[hybrid DFT (HSE06)] LuSBr (space group Pmmn): computed smallest direct band-gap energy Eg,dir = 3.84 eV
[optB86b-vdW] Sn2InBr5 (space group I4/mcm): average volume per atom = 30 Å^3/atom
[DFT (r2SCAN)] Al2SrSi2 (space group P-3m1): magnetic moment per atom = 0.0 μB/atom
[DFT (r2SCAN)] ThCr2Si2-type Pd2SrSb2 (space group I4/mmm): solar absorptance of a flat surface = 48 %, plasmonic quality factor −ε1/ε2 at 633 nm = 0.03, power reflection coefficient at 633 nm = 46 %, daylight transmittance at a film thickness of 10 nm = 41 %, reflectance contrast between polarisations at 633 nm = 21 points
[r2SCAN+rVV10] elpasolite LaNaCs2Br6 (space group Fm-3m): magnetic moment per atom = 0.0 μB/atom
[DFT (r2SCAN)] GaCr3N (space group P-4m2): average volume per atom = 13 Å^3/atom
[DFT (r2SCAN)] CaSi2B2O8 (space group Pnma): heat of formation = -3.0 eV atom⁻¹
[r2SCAN, from the optical spectrum] Sn2PbLi2 (space group Cmmm): free-carrier plasma frequency ωp = 7.99 eV
[DFT (r2SCAN)] L21 AlNbRu2: magnetic moment per atom = 0.0 μB/atom
[DFT (r2SCAN)] InCdBr3 (space group Pm-3m): magnetic moment per atom = 0.0 μB/atom
[r2SCAN+rVV10] Ca4GeS5 (space group P21/m): m*_DOS,e = 0.99 mₑ, minimum directional electron effective mass = 0.16 mₑ, electron effective mass in the heaviest direction = 7.25 mₑ, splitting between the lowest and next conduction bands at the conduction band minimum = 0.64 eV, hole density-of-states effective mass = 1.64 mₑ, effective hole mass mh* along the direction of smallest mass = 0.20 mₑ
[Boltzmann equation in r2SCAN] Zn4RbAs3 (space group P4/mmm): orientation-averaged phonon thermal conductivity at room temperature from r²SCAN Boltzmann transport calculations = 1.52 W/m·K, lattice thermal conductivity anisotropy ratio κ_max/κ_min at room temperature (BTE, r2SCAN) = 3.59, r2SCAN BTE phonon thermal conductivity κph in the direction of poorest heat conduction at room temperature = 0.56 W/m·K [measured: Zn4RbAs3 (P4/mmm): thermal conductivity 1.67 W/(m K) (polycrystal, doped, 313 K, laser flash)]